langasite-type Sr3Al3Si2TaO14, same cell size and shape as Sr3Ga3Si2TaO14 by GGA-PBEsol → elastic stiffness c33 185.3 GPa, elastic stiffness c44 54.92 GPa, Hill-averaged Poisson ratio 0.263, longitudinal acoustic velocity (polycrystalline average) 5.940 km/s, polycrystalline transverse sound velocity 3.367 km/s, θ_D from elastic constants 473.0 K
ordered Si0.5Ge0.5 (P3m1) by GGA-PBEsol → elastic stiffness c33 176.8 GPa, elastic stiffness c44 45.63 GPa, Hill-averaged Poisson ratio 0.239, hardness (Vickers, empirical estimate) 7.765 GPa, longitudinal acoustic velocity (polycrystalline average) 6.199 km/s, polycrystalline transverse sound velocity 3.632 km/s
C40 TiSi2 (P6222) by GGA-PBEsol → elastic stiffness c33 417.9 GPa, elastic stiffness c44 87.83 GPa, Hill-averaged Poisson ratio 0.186, longitudinal acoustic velocity (polycrystalline average) 8.735 km/s, polycrystalline transverse sound velocity 5.426 km/s, θ_D from elastic constants 742.0 K; vs observed: TiSi2 (Fddd): Poisson's ratio = 0.24, longitudinal speed of sound = 8.63 km/s (at room temperature, from the elastic constants, on a single crystal), transverse speed of sound = 5.345 km/s (single crystal, Hill average of Nakamura's measured single-crystal elastic constants), Debye temperature = 727 K (single crystal, from elastic constants, Hill average of Nakamura's measured single-crystal elastic constants)
Pb3Si (P3m1) by PBE+D3 → elastic stiffness c33 53.37 GPa, elastic stiffness c44 8.59 GPa, Hill-averaged Poisson ratio 0.336, longitudinal acoustic velocity (polycrystalline average) 2.381 km/s, polycrystalline transverse sound velocity 1.185 km/s, θ_D from elastic constants 119.0 K
CdI2-type HfSe2 by PBE+D3(BJ) → elastic stiffness c33 45.72 GPa, elastic stiffness c44 14.18 GPa, Hill-averaged Poisson ratio 0.202
ilmenite NaSbO3 by GGA-PBEsol → elastic stiffness c33 88.44 GPa, elastic stiffness c44 21.12 GPa, Hill-averaged Poisson ratio 0.294, longitudinal acoustic velocity (polycrystalline average) 5.135 km/s, polycrystalline transverse sound velocity 2.774 km/s, θ_D from elastic constants 390.4 K
ordered Ge0.125Si0.875 (I-42m) by GGA-PBEsol → elastic stiffness c33 151.8 GPa, elastic stiffness c44 72.99 GPa, Hill-averaged Poisson ratio 0.227, hardness (Vickers, empirical estimate) 9.155 GPa, longitudinal acoustic velocity (polycrystalline average) 7.906 km/s, polycrystalline transverse sound velocity 4.699 km/s
Mg2PI (P3m1) by GGA-PBE → elastic stiffness c33 89.61 GPa, elastic stiffness c44 7.37 GPa, Hill-averaged Poisson ratio 0.315
HfSnTe4 (P-3m1) by PBE+D3(BJ) → elastic stiffness c33 38.93 GPa, elastic stiffness c44 8.67 GPa
BaCa2PbSe (P4/mmm) by WC → elastic stiffness c33 85.83 GPa, elastic stiffness c44 8.83 GPa
ordered Ta0.5Nb0.5Ru (P4/mmm) by GGA-PBEsol → elastic stiffness c33 371.8 GPa, elastic stiffness c44 76.78 GPa
ordered SnS0.5Se1.5 (P3m1) by PBE+D3(BJ) → elastic stiffness c33 30.61 GPa, elastic stiffness c44 10.87 GPa
Cu2ZnTiS4 (I-42m) by r2SCAN meta-GGA → elastic stiffness c33 102.6 GPa, elastic stiffness c44 29.32 GPa
AlP (R-3m), same cell size and shape as GaP by GGA-PBE → elastic stiffness c33 182.1 GPa, elastic stiffness c44 35.56 GPa, Hill-averaged Poisson ratio 0.273, longitudinal acoustic velocity (polycrystalline average) 7.779 km/s, polycrystalline transverse sound velocity 4.348 km/s, θ_D from elastic constants 522.2 K; vs observed: unstrained AlP (F-43m): Debye temperature = 687 K (300 K)
Zn2STe (P3m1) by GGA-PBEsol → elastic stiffness c33 122.4 GPa, elastic stiffness c44 21.64 GPa, Hill-averaged Poisson ratio 0.305, longitudinal acoustic velocity (polycrystalline average) 4.318 km/s, polycrystalline transverse sound velocity 2.287 km/s, θ_D from elastic constants 265.8 K
ScCu2InO4 (P-3m1) by GGA-PBE → elastic stiffness c33 324.3 GPa, elastic stiffness c44 18.54 GPa, Hill-averaged Poisson ratio 0.358, longitudinal acoustic velocity (polycrystalline average) 5.835 km/s, polycrystalline transverse sound velocity 2.744 km/s, θ_D from elastic constants 383.6 K
GaAl2P3 (I-4m2) by DFT-LDA → elastic stiffness c33 135.6 GPa, elastic stiffness c44 65.69 GPa
C2Si (P3m1) by GGA-PBE → elastic stiffness c33 667.5 GPa, elastic stiffness c44 188.7 GPa, Hill-averaged Poisson ratio 0.175, hardness (Vickers, empirical estimate) 30.00 GPa, longitudinal acoustic velocity (polycrystalline average) 12.55 km/s, polycrystalline transverse sound velocity 7.877 km/s
MgCdSe2 (R3m), on the lattice of MgCdS2 by GGA-PBE → elastic stiffness c33 99.12 GPa, elastic stiffness c44 8.14 GPa, Hill-averaged Poisson ratio 0.445, longitudinal acoustic velocity (polycrystalline average) 4.311 km/s, polycrystalline transverse sound velocity 1.361 km/s, θ_D from elastic constants 158.8 K
Al2AsBi (P3m1) by r2SCAN meta-GGA → elastic stiffness c33 125.2 GPa, elastic stiffness c44 25.51 GPa, Hill-averaged Poisson ratio 0.262, longitudinal acoustic velocity (polycrystalline average) 4.413 km/s, polycrystalline transverse sound velocity 2.506 km/s, θ_D from elastic constants 275.6 K
CdZn5S6 (P3m1) by DFT-LDA → elastic stiffness c33 158.1 GPa, elastic stiffness c44 26.40 GPa
Ti3AlN4 (R-3m) by r2SCAN meta-GGA → elastic stiffness c33 566.6 GPa, elastic stiffness c44 197.5 GPa, Hill-averaged Poisson ratio 0.218, longitudinal acoustic velocity (polycrystalline average) 10.40 km/s, polycrystalline transverse sound velocity 6.250 km/s, θ_D from elastic constants 981.7 K
Rh3Si2Se2 (R-3m) by r2SCAN meta-GGA → elastic stiffness c33 263.4 GPa, elastic stiffness c44 62.42 GPa, Hill-averaged Poisson ratio 0.289, longitudinal acoustic velocity (polycrystalline average) 5.360 km/s, polycrystalline transverse sound velocity 2.918 km/s, θ_D from elastic constants 383.4 K
AlGa2P3 (P3m1), same cell size and shape as AlGa2As3 by r2SCAN meta-GGA → elastic stiffness c33 130.4 GPa, elastic stiffness c44 44.82 GPa, Hill-averaged Poisson ratio 0.138, longitudinal acoustic velocity (polycrystalline average) 6.100 km/s, polycrystalline transverse sound velocity 3.952 km/s, θ_D from elastic constants 455.1 K
rutile GeO2 (P42/mnm) by AM05 → elastic stiffness c33 487.6 GPa, elastic stiffness c44 132.2 GPa, Hill-averaged Poisson ratio 0.275, longitudinal acoustic velocity (polycrystalline average) 7.735 km/s, polycrystalline transverse sound velocity 4.312 km/s, θ_D from elastic constants 670.2 K; vs observed: C33 = 599.4 GPa (rutile structure, 298 K), C44 = 161.5 GPa (single crystal, ultrasonics), Poisson's ratio = 0.256 (rutile, 293 K, Hill average of single-crystal elastic constants, ultrasonic pulse), longitudinal speed of sound = 8.56 km/s (rutile, 293 K, Hill average of single-crystal elastic constants, ultrasonic pulse), transverse speed of sound = 4.9 km/s (rutile, 298 K), Debye temperature = 870 K (tetragonal)
SnCuPF (P4/mmm) by WC → elastic stiffness c33 329.9 GPa, elastic stiffness c44 19.88 GPa, Hill-averaged Poisson ratio 0.290, longitudinal acoustic velocity (polycrystalline average) 4.786 km/s, polycrystalline transverse sound velocity 2.602 km/s, θ_D from elastic constants 336.8 K
InS (P63/mmc) by PBE+D3(BJ) → elastic stiffness c33 37.21 GPa, elastic stiffness c44 9.88 GPa, Hill-averaged Poisson ratio 0.270
wurtzite AlN (P63mc) by DFT-LDA → elastic stiffness c33 373.8 GPa, elastic stiffness c44 114.3 GPa; vs observed: C33 = 390 GPa, C44 = 118 GPa
Ba2ZrTaO6 (P4/mmm) by GGA-PBE → elastic stiffness c33 307.2 GPa, elastic stiffness c44 76.89 GPa, Hill-averaged Poisson ratio 0.265, longitudinal acoustic velocity (polycrystalline average) 6.213 km/s, polycrystalline transverse sound velocity 3.512 km/s, θ_D from elastic constants 475.4 K
ordered Cs0.5K0.5Br (R-3m), at a pressure of 2 GPa by GGA-PBE → elastic stiffness c33 26.32 GPa, elastic stiffness c44 15.37 GPa, Hill-averaged Poisson ratio 0.338, longitudinal acoustic velocity (polycrystalline average) 2.959 km/s, polycrystalline transverse sound velocity 1.465 km/s, θ_D from elastic constants 144.0 K
ordered CdSe0.25Te0.75 (P4/mmm) by GGA-PBEsol → elastic stiffness c33 100.2 GPa, elastic stiffness c44 18.10 GPa, Hill-averaged Poisson ratio 0.322, longitudinal acoustic velocity (polycrystalline average) 3.528 km/s, polycrystalline transverse sound velocity 1.809 km/s, θ_D from elastic constants 203.7 K
Ge2Si (P3m1) by GGA-PBEsol → elastic stiffness c33 155.7 GPa, elastic stiffness c44 46.77 GPa, Hill-averaged Poisson ratio 0.208, hardness (Vickers, empirical estimate) 7.846 GPa, longitudinal acoustic velocity (polycrystalline average) 5.754 km/s, polycrystalline transverse sound velocity 3.493 km/s